compound & space group & case & theory & remark & result & measured \\
\hline
rhombohedral AlB$_{4}$N$_{5}$ & R3m & (10$\bar{1}$0) biaxial strain, ε = +2% & GFN1-xTB (tight binding) & - & hole mass (harmonic mean over directions) 2.729 m_e; energy relative to the unstrained cell 11.30 meV/atom; mean in-plane stress, positive in tension 12.58 GPa & - \\
cubic HgInLi$_{2}$ & Fm$\bar{3}$m & at a pressure of 2 GPa & GGA-PBEsol & - & Poisson's ratio (Hill average) 0.274; longitudinal speed of sound in a polycrystal 3.197 km/s; transverse speed of sound in a polycrystal 1.784 km/s; elastic Debye temperature 230.0 K & - \\
W3MoSe8 & P-6m2 & +0.75% uniaxial strain along [1-100] & rev-vdW-DF2 & - & volume 20.7 Å³/atom & - \\
trigonal Mo$_{3}$WTaAs$_{5}$ & P3m1 & - & PET-OMAD-S (machine-learned potential) & - & bulk modulus 188 GPa & - \\
rhombohedral Nb$_{4}$ZrC$_{2}$N$_{3}$ & R3m & (0001) biaxial strain, ε = -1.6% & GGA-PBEsol & - & strain normal to the (0001) plane 1.560 % & - \\
WTe2 & - & sheet, +2% biaxial strain in its plane & WC & - & electron affinity 3.77 eV & - \\
cubic BaSnO3 & Pm-3m & - & GGA-PBE & - & density 6.889 g/cm³; mean distance to the nearest neighbour 2.266 Å; lattice constant a 4.185 Å; mean distance from the Sn site to its 6 nearest neighbours 2.092 Å & density = 7.238 g/cm³, a = 4.117 Å (cubic) \\
chalcopyrite CuGaSe2 & I-42d & at 4 GPa & SevenNet-0 (machine-learned potential) & without LO-TO splitting & highest zone-center phonon frequency 239 cm-1 & CuGaSe2 (I-42d) at ambient pressure: highest zone-centre phonon = 257 cm⁻¹ (polarised infrared reflectivity) \\